{"formula": "CaCuO2", "sg": "P4/mmm, No. 123", "case": "gallium replacing copper, 1-in-8 replacement", "xc": "DFT (r2SCAN)", "unit-cell parameter a [Å]": 3.854, "unit-cell edge length c [Å]": 3.157, "average nearest-neighbor distance at the 4-coordinate dopant site [Å]": 1.893, "change in average atomic volume [%]": 0.878}
{"formula": "Cd2SSe", "sg": "P-1", "case": "P substituting for S (site 1 of 2), 1 in 9", "xc": "DFT (PBEsol)", "unit-cell parameter a [Å]": 3.894, "lattice parameter b [Å]": 7.826, "unit-cell edge length c [Å]": 8.742, "average nearest-neighbor distance at the 6-coordinate dopant site [Å]": 2.685, "change in average atomic volume [%]": 0.244}
{"formula": "K3NbSe2Te2", "sg": "Fmm2", "case": "As substituting for Te, 1 in 8", "xc": "hybrid DFT (HSE06)", "unit-cell parameter a [Å]": 10.77, "lattice parameter b [Å]": 12.73, "unit-cell edge length c [Å]": 8.622, "avg. dopant–NN distance [Å]": 2.445, "change in average atomic volume [%]": -0.554}
{"formula": "Nb2InC MAX phase", "xc": "DFT (PBEsol)", "unit-cell parameter a [Å]": 3.164, "unit-cell edge length c [Å]": 14.31, "lab value": "a = 3.17, c = 14.37 Å"}
{"formula": "Fe5Al2Si", "sg": "Fmmm, No. 69", "xc": "DFT (PBEsol)", "unit-cell parameter a [Å]": 5.554, "lattice parameter b [Å]": 5.556, "unit-cell edge length c [Å]": 11.22}
{"formula": "HfZrCN", "sg": "P3m1, No. 156", "case": "phosphorus replacing carbon (site 1 of 3), P doping level: 8.33%", "xc": "DFT (r2SCAN)", "unit-cell parameter a [Å]": 3.288, "unit-cell edge length c [Å]": 16.09, "average nearest-neighbor distance at the 6-coordinate dopant site [Å]": 2.445, "change in average atomic volume [%]": 1.696}
{"formula": "TaNbWMo", "sg": "Cmm2", "case": "Zr substituting for Ta, 1 in 9", "xc": "DFT (r2SCAN)", "unit-cell parameter a [Å]": 3.224, "lattice parameter b [Å]": 4.624, "unit-cell edge length c [Å]": 9.019, "average nearest-neighbor distance at the 8-coordinate dopant site [Å]": 2.820, "change in average atomic volume [%]": 0.527}
{"formula": "GeO2", "sg": "Ima2, No. 46", "xc": "hybrid DFT (HSE06)", "unit-cell parameter a [Å]": 10.84, "lattice parameter b [Å]": 8.474, "unit-cell edge length c [Å]": 5.168}
{"formula": "Co2AgCu2", "sg": "R-3m, No. 166", "case": "magnesium replacing silver, 1-in-7 replacement", "xc": "DFT (r2SCAN)", "unit-cell parameter a [Å]": 2.596, "unit-cell edge length c [Å]": 31.90, "average nearest-neighbor distance at the 12-coordinate dopant site [Å]": 2.672, "change in average atomic volume [%]": -0.404}
{"formula": "Cu4Zn3", "sg": "R-3", "case": "Al substituting for Zn, 8.33% Al", "xc": "DFT (r2SCAN)", "unit-cell parameter a [Å]": 10.90, "unit-cell edge length c [Å]": 5.026, "average nearest-neighbor distance at the 8-coordinate dopant site [Å]": 2.531, "change in average atomic volume [%]": 0.203}
{"formula": "ScTeI", "case": "Bi substituting for Te in a sheet, 1 in 12", "xc": "DFT (r2SCAN)", "unit-cell parameter a [Å]": 4.068, "lattice parameter b [Å]": 5.847, "thickness excluding van der Waals radii [Å]": 6.472, "average nearest-neighbor distance at the 4-coordinate dopant site [Å]": 2.995, "change in the in-plane area per atom [%]": -0.855}
{"formula": "Al6As5Sb", "sg": "Pmm2", "case": "Zn substituting for Al (site 1 of 4), 1 in 12", "xc": "DFT (r2SCAN)", "unit-cell parameter a [Å]": 4.017, "lattice parameter b [Å]": 12.23, "unit-cell edge length c [Å]": 5.811, "average nearest-neighbor distance at the 4-coordinate dopant site [Å]": 2.488, "change in average atomic volume [%]": -0.425}
{"formula": "ErPt2", "sg": "Fd-3m", "case": "Zr substituting for Er, 1 in 8", "xc": "DFT (PBEsol)", "remark": "not the ground state", "unit-cell parameter a [Å]": 7.561, "average nearest-neighbor distance at the 16-coordinate dopant site [Å]": 3.147, "change in average atomic volume [%]": -0.781}
{"formula": "Fe5PtPd2Ni2", "sg": "P4mm, No. 99", "xc": "DFT (r2SCAN)", "unit-cell parameter a [Å]": 2.658, "unit-cell edge length c [Å]": 18.11}
{"formula": "Ba3Zn4Ga2", "sg": "C2/m, No. 12", "case": "cadmium replacing zinc (next to 2 Ga and 1 Zn), 1-in-12 replacement", "xc": "DFT (PBEsol)", "unit-cell parameter a [Å]": 11.90, "lattice parameter b [Å]": 4.628, "unit-cell edge length c [Å]": 9.158, "average nearest-neighbor distance at the 3-coordinate dopant site [Å]": 2.786, "change in average atomic volume [%]": 0.602}
{"formula": "Cd2Zn5S5Se2", "sg": "R3m", "case": "Sb substituting for Se (next to 1 Cd and 3 Zn), 12.5% Sb", "xc": "DFT (r2SCAN)", "unit-cell parameter a [Å]": 3.956, "unit-cell edge length c [Å]": 68.87, "average nearest-neighbor distance at the 4-coordinate dopant site [Å]": 2.612, "change in average atomic volume [%]": 0.786}
{"formula": "Ti4AuGaC2", "sg": "P-6m2, No. 187", "case": "germanium replacing gallium, 1-in-4 replacement", "xc": "DFT (r2SCAN)", "unit-cell parameter a [Å]": 3.066, "unit-cell edge length c [Å]": 13.44, "average nearest-neighbor distance at the 12-coordinate dopant site [Å]": 2.928, "change in average atomic volume [%]": -0.319}
{"formula": "D03 Fe3Ga", "case": "germanium replacing iron (next to 8 Fe), Ge doping level: 8.33%", "xc": "DFT (PBEsol)", "unit-cell parameter a [Å]": 5.674, "average nearest-neighbor distance at the 8-coordinate dopant site [Å]": 2.438, "change in average atomic volume [%]": 0.450}
{"formula": "Hf5Sn3", "sg": "P63/mcm", "case": "Nb substituting for Hf (8-fold site), 1 in 20", "xc": "DFT (r2SCAN)", "unit-cell parameter a [Å]": 8.394, "unit-cell edge length c [Å]": 5.690, "average nearest-neighbor distance at the 8-coordinate dopant site [Å]": 2.897, "change in average atomic volume [%]": -0.612}
{"formula": "SrMgZnGe2", "sg": "I-4m2, No. 119", "xc": "DFT (r2SCAN)", "unit-cell parameter a [Å]": 4.417, "unit-cell edge length c [Å]": 11.11, "density ρ [g/cm3]": 4.941, "average nearest-neighbor distance [Å]": 2.768, "smallest interatomic separation [Å]": 2.564}
{"formula": "Mg3IrGa3Ge2", "sg": "P31m", "case": "Sn substituting for Ge, 1 in 6", "xc": "DFT (r2SCAN)", "unit-cell parameter a [Å]": 6.882, "unit-cell edge length c [Å]": 3.922, "average nearest-neighbor distance at the 9-coordinate dopant site [Å]": 2.905, "change in average atomic volume [%]": 2.392}
{"formula": "SrTeO3", "sg": "P21/c", "xc": "DFT (r2SCAN)", "unit-cell parameter a [Å]": 6.795, "lattice parameter b [Å]": 7.237, "unit-cell edge length c [Å]": 8.715, "lab value": "a = 6.776, b = 7.219, c = 8.677 Å (293 K, powder X-ray diffraction, on the paper's own axes)"}
{"formula": "ScHf2Pt2", "sg": "P4/mbm, No. 127", "xc": "DFT (r2SCAN)", "unit-cell parameter a [Å]": 7.571, "unit-cell edge length c [Å]": 3.400}
{"formula": "CaWO4", "sg": "C2/c, No. 15", "case": "tantalum replacing tungsten, 1-in-4 replacement", "xc": "DFT (r2SCAN)", "unit-cell parameter a [Å]": 7.425, "lattice parameter b [Å]": 11.26, "unit-cell edge length c [Å]": 5.250, "average nearest-neighbor distance at the 4-coordinate dopant site [Å]": 1.868, "change in average atomic volume [%]": -0.272}